kagome Fe₃Sn₂ in R3̄m, #166
functional: r²SCAN+D4
net moment: 1.45 μB/atom
measured: net moment 1.26 μB/atom (roughly, at 5 K, by magnetometry, on a single crystal)

gamma-silicon nitride
functional: optB86b-vdW
longitudinal speed of sound: 12.6 km/s
transverse speed of sound: 7.98 km/s
Debye temperature: 1273 K
measured: longitudinal speed of sound 12.55 km/s (cubic spinel (gamma), ceramic, Brillouin scattering), transverse speed of sound 7.84 km/s (cubic spinel (gamma), ceramic, Brillouin scattering); Si3N4 (phase not stated): Debye temperature 1150 K

szomolnokite (FeSO₄·H₂O)
functional: BLYP
bulk modulus: 41 GPa
measured: bulk modulus 45.2 GPa (high-pressure XRD)

NiAs-type PtPb
functional: DFT (r2SCAN)
cohesive energy: 4.53 eV per atom